Formula	Symmetry	System	Functional	Remark	Calculated E_gap [eV]	experiment
AgIn	#123	started as Cmmm	GGA-PBEsol	-	0.00	-
CdZnS₂	#115	-	PBE0@PBE	-	3.13	-
MgZn₃O₄	#8	Cm order with 46% unlike pairs	HSE06@PBE	-	3.19	Mg0.25Zn0.75O (alloy, wurtzite, P63mc): band gap 3.8 eV (film, 300 K, optical absorption)
WCu	#221	-	LAK	-	0.00	-
Mo₂WO₉	#164	at 2.5 GPa	GGA-PBEsol	doubtful: the gap is so narrow that the bands may be crossed or inverted	0.11	-
TiNbAlC	#187	-0.5% biaxial strain in the (0001) plane	optB88-vdW	-	0.00	-
Cd2Zn2S3Se	P3m1	+1.5% uniaxial strain along [0001]	mBJ	-	2.53	-
Cd₃HgZn₂S₆	#8	-1.2% uniaxial strain along [100]	r²SCAN	-	1.38	-
CaMnSnO₄	#74	+3% uniaxial strain along [100]	GGA-PBE	-	0.00	-
InGaAl₂PAs₃	#38	-	HSE06@PBE	-	1.23	-
VS2	P-3m1	-	DFT-LDA	-	0.00	-
Li₂TaNbO₆	#83	-	GGA-PBE	-	2.06	-
RhCo	#166	at 8 GPa	r²SCAN	-	0.00	-
MgSn₃O₄	#38	-	DFT-LDA	doubtful: the cells may differ in a second way, such as a distortion that only some of them made, so their differences needn't come from the stated change	0.63	-
CdZnHf₄O₁₀	#38	-	r²SCAN	-	4.14	-
Cr₃MoAs₄	#10	-	rev-vdW-DF2	-	0.00	-